- Zr6CdIn in Pm-3, cubic, 1/1 SL: PBEsol (remark: doubtful: the average over energy may be far from the value at the Fermi level itself, and can even change the other way) DOS near E_F (about ±0.4 eV) 0.926 states/eV per atom
- Ba2Ca2Mg3Cd in Fmmm, orthorhombic, 1/1 SL: PET-OMat-S (machine-learned potential) G_VRH 12.24 GPa, Hill-averaged Young's modulus 30.45 GPa, highest phonon frequency at q = 0 for the cell used in the calculation 183.5 1/cm, ν_H 0.243, polycrystalline P-wave velocity 3.377 km s⁻¹, isotropic aggregate V_S 1.966 km s⁻¹
- BaIrS2 in Cmcm, orthorhombic: PBEsol ΔE_f -1.14 eV/atom
- Zr2PtCo3Si4 in P-4m2: PBEsol volume 13.7 Å^3/atom
- ZrTiPt2Ni2Cd2 in P-4m2, 2 + 2 superlattice: r2SCAN-L (remark: doubtful: it includes the strain energy of another functional's geometry) ΔE_f -0.43 eV/atom
- Ti2AgAu in Pmm2, orthorhombic, 3/3 SL: HSE06 ΔE_f -0.21 eV/atom
- MgCd2Ga in Cmcm, orthorhombic: PBEsol (remark: doubtful: differences from other cells or methods may come from unequal k-meshes, smearings or other settings) cell length a 3.137 Å, cell length b 11.10 Å, c 9.204 Å, average nearest-neighbor distance 2.900 Å, average nearest-neighbor distance around Ga (CN = 11) 2.967 Å
- NdMnGe in P4/nmm: r2SCAN (remark: not the ground state; doubtful) volume 22.6 Å^3/atom
- Hg2OTe in I-42d, tetragonal: SevenNet-l3i5 (machine-learned potential) (remark: doubtful: it relaxed to a cell whose proportions differ from the given one's by over 8%) G_VRH 5.47 GPa, Hill-averaged Young's modulus 15.93 GPa, C11 86.25 GPa, C12 71.63 GPa, C13 62.49 GPa, C33 56.32 GPa
- MgZnS2 in P3m1, trigonal, 3/3 SL: HISS Debye characteristic temperature from elastic data 363.4 K
- Ca2Cu2BiSb in P-4m2, tetragonal, 2/2 SL: r2SCAN ρ 6.302 g/cc, average nearest-neighbor distance 2.831 Å, cell length a 4.645 Å, c 13.14 Å, average nearest-neighbor distance around Bi (CN = 4) 2.869 Å, average nearest-neighbor distance around Sb (CN = 4) 2.820 Å
- Co2Zn2SnGe in Amm2, orthorhombic, 1/1 SL: MACE-MPA-0 (machine-learned potential) Debye characteristic temperature from elastic data 336.4 K
- La2Pd2Ga4SiGe in Pmn21, 2 + 2 superlattice: PBEsol ΔE_f -0.76 eV/atom
- 1T-HfS2: HSE06+D3 calculated band gap E_g 1.97 eV; vs experiment: band gap 1.96 eV (1T octahedral layered)
- TaTiW2 in Pmmm, orthorhombic, 3/3 SL: PBEsol ΔE_f -0.01 eV/atom
- Hf2Rh3 in I4/mmm: rSCAN DOS near E_F (about ±0.4 eV) 0.598 states/eV per atom
- Mn2C in I4/mcm, tetragonal: PBEsol+DMFT largest long-lived d-shell local moment in the paramagnetic state 0.508 Bohr magnetons, largest unscreened (instantaneous) d-shell local moment 2.000 Bohr magnetons, quasiparticle mass enhancement 1/Z 1.613
- HfZrB in P2/c, 2 + 2 superlattice: PBEsol ΔE_f -0.52 eV/atom
- Po3Bi2, sheet, two layers, turned 180°, Po over a deeper Po: HSE06+D3 ionization potential (IP) 4.88 eV
- Ni4InSb in F-43m, cubic: PBEsol ΔE_f 0.01 eV/atom
- B1 KCl: r2SCAN calculated band gap E_g 5.83 eV; vs experiment: band gap 8.5 eV (rock-salt, approximate)
- Sc4CuAuZnAl in P3m1, trigonal, 3/3 SL: MACE-MPA-0 (machine-learned potential) ΔE_f -0.46 eV/atom
- TaSe2, two-dimensional (2D) nanosheet: vdW-DF3-opt2 DOS near E_F (about ±0.2 eV) 0.611 states/eV per atom
- Ba2Sr2Hg3Ga in Pm, monoclinic, 2/2 SL: PET-OMat-S (machine-learned potential) bulk modulus 22 GPa